First-principles data

BiSbSeTe2 (space group R3m, #160) / PBE+D3(BJ) (remark: without LO-TO splitting) / highest phonon wavenumber at q = 0 (without LO–TO splitting) 170 1/cm
rock-salt HfC (space group Fm-3m) / GGA-PBEsol / bulk modulus B0 256 GPa; vs measured: bulk modulus = 242 GPa (room-temperature experiment of Brown et al. 1966)
KEuPd5Ag5 (space group Cmm2, #35) / GGA-PBEsol / heat of formation -0.16 eV atom⁻¹
NbMoN2 (space group P-6m2), at 2.5 GPa / MACE-MPA-0 (machine-learned potential) / volume per atom 10.5 Å3/atom
CdSiMoO6 (space group P312), +3.6% uniaxial strain along [1-100], other dimensions held / TPSS / calculated bandgap 1.76 eV
InCl, sheet / HSE06@PBE / E_vac − E_CBM 2.25 eV
C (space group Fd-3m, #227) / GGA-PBEsol / a-axis length 3.557 Å / calculated density 3.546 g/cm3 / ⟨dNN⟩ 1.540 Å / shortest C–X distance (X in the first shell) 1.540 Å / longest C–X distance (X = first-shell neighbor) 1.540 Å; vs measured: a = 3.56 Å (diamond), density = 3.5 g/cm³ (diamond, CVD)
GeBi2Te4 (space group I-4m2, #119) / GGA-PBEsol / a-axis length 6.126 Å / c-axis length 12.03 Å / calculated density 7.362 g/cm3 / ⟨dNN⟩ 2.997 Å; vs measured: GeBi2Te4 (trigonal, R-3m): density = 7.512 g/cm³ (calculated from X-ray cell)
Zr3C2 (space group P63/mmc, #194) / LAK (remark: doubtful: it includes the strain energy of another functional's geometry) / heat of formation -0.79 eV atom⁻¹
LaBN2 (space group P-1) / GGA-PBEsol / a-axis length 6.551 Å / b lattice parameter 6.828 Å / c-axis length 7.756 Å / calculated density 5.952 g/cm3 / ⟨dNN⟩ 1.706 Å / shortest La–X distance (X in the first shell) 2.377 Å; vs measured: a = 6.613, b = 6.87, c = 7.798 Å (diffraction, on the paper's own axes)
low quartz (SiO2), biaxially strained by +1.5% in the (0001) plane / GGA-PBEsol / calculated bandgap 5.63 eV; vs measured: unstrained SiO2 (hexagonal, P3121): band gap = 8.9 eV (direct)
NaLaPd10 (space group P6/mmm, #191) / SCAN / density of states within about 0.4 eV of the Fermi energy 0.786 states/eV per atom
Pd2HgAg (space group C2/m, #12) / GGA-PBEsol / calculated bandgap 0.00 eV
hexagonal BN, ε_[11-20] = -1%, uniaxial / rev-vdW-DF2 / a-axis length 2.511 Å / c-axis length 6.563 Å / calculated density 2.315 g/cm3 / ⟨dNN⟩ 1.443 Å / shortest B–X distance (X in the first shell) 1.443 Å / longest B–X distance (X = first-shell neighbor) 1.450 Å; vs measured: unstrained BN (hexagonal, P63/mmc): density = 2.25 g/cm³ (theoretical); unstrained BN (hexagonal, graphite-like, P63/mmc): a = 2.504, c = 6.674 Å
WMoS2Se2 (space group P-6m2, #187) / DFT-LDA / electron band mass 0.61 m_0
Ti2CAl (space group R-3m, #166), at a pressure of 2 GPa / GGA-PBE / volume per atom 13.9 Å3/atom
CdV2P2O10 (space group Fdd2, #43) / PBE+U / a-axis length 11.58 Å / b lattice parameter 16.26 Å / c-axis length 7.277 Å; vs measured: a = 11.571, b = 15.88, c = 7.138 Å (diffraction, on the paper's own axes)
ZrTiSi2 (space group P21/m, #11), biaxially strained by +3% in the (100) plane / GGA-PBE / volume per atom 17.2 Å3/atom
tetragonal CsAuI3 (space group I4/mmm), -1.2% biaxial strain in the (100) plane / HSE06@PBE / calculated Eg^dir 1.162 eV; vs measured: unstrained CsAuI3 (I4/mmm): band gap = 1.31 eV
CuAu-I-type Ga2SbAs, biaxially strained by -1.6% in the (110) plane / SCAN / volume per atom 25.2 Å3/atom
NaYNi4Si2 (space group P-6m2, #187) / PET-OMat-S (machine-learned potential) (remark: without LO-TO splitting) / highest phonon wavenumber at q = 0 (without LO–TO splitting) 381 1/cm
ScInGaN3 (space group P3m1, #156), -2.4% biaxial strain in (10-10), no Poisson relaxation / GGA-PBE / E(ε) − E(0) 19.46 meV per atom / mean in-plane stress (negative in compression) -11.96 GPa
GeSi3C3Sn (space group P3m1, #156), biaxially strained by +2% in the (0001) plane / rev-vdW-DF2 / density of states within about 0.4 eV of the Fermi energy 0.126 states/eV per atom / E(ε) − E(0) 11.26 meV per atom / mean in-plane stress (negative in compression) 6.246 GPa
CsNi2F6 (space group Fd-3m, #227) / r2SCAN meta-GGA / net spin moment 0.33 μB/atom